Simulation summary

Cl₄HgTi₂ (No. 12), at 1 GPa | DFT-LDA | lowest optical phonon at the zone centre (negative if imaginary) 22.36 cm⁻¹
Hf3Cu (P4/mmm) | DFT (PBEsol) | density of states within about 0.2 eV of the Fermi level 0.821 states/eV per atom | mean Fermi velocity 2.796 10⁵ m/s | shear modulus (Hill average) 53.86 GPa | Young's modulus (Hill average) 141.2 GPa | elastic constant C11 202.5 GPa | elastic constant C12 67.45 GPa
BiInLu₂O₆ (No. 146) | DFT (r2SCAN) (remark: doubtful: two programs disagree under PBEsol) | lattice constant c 15.00 Å
PbTi₃ (No. 63) | SevenNet-0 (machine-learned potential) (remark: doubtful) | volume 18.8 Å³/atom
BaCuGe3 (I4mm) | hybrid DFT (HSE06) | formation energy -0.35 eV/atom
Hg3Zn2Se2Te3 (Imm2) | SevenNet-0 (machine-learned potential) | bulk modulus 40 GPa
CuScSi2O6 (R32) | DFT (PBEsol) | lowest optical phonon at the zone centre (negative if imaginary) -146.7 cm⁻¹
Au₂Nb₃ (No. 139) | DFT-LDA | volume 17.1 Å³/atom [measured: volume 17.34 Å³/atom (diffraction)]
CsF₆TiTl (No. 149) | DFT (PBEsol) | volume 22.3 Å³/atom
Sr2CaInN (P4/mmm) | HSE12s | elastic constant C33 82.33 GPa | elastic constant C44 38.94 GPa | Poisson's ratio (Hill average) 0.227 | longitudinal speed of sound in a polycrystal 4.466 km/s | transverse speed of sound in a polycrystal 2.654 km/s | elastic Debye temperature 288.9 K
Hg4SSeTe2 (P3m1) | r²SCAN+SOC | formation energy -0.21 eV/atom
β-diniobium carbide | optB88-vdW | volume 14.3 Å³/atom
C₄Si₃Ti (No. 115) | GFN1-xTB (tight binding) (remark: without LO-TO splitting) | highest zone-center phonon 767 cm-1
GeTi₂ (No. 129) | LDA (VWN) | calculated band gap 0.00 eV
PbSeSnTe (No. 12) | DFT (PBEsol) | calculated band gap 0.00 eV
BaCaGe₄Se₁₀ (No. 1) | DFT (PBEsol) (remark: without LO-TO splitting) | highest zone-center phonon 302 cm-1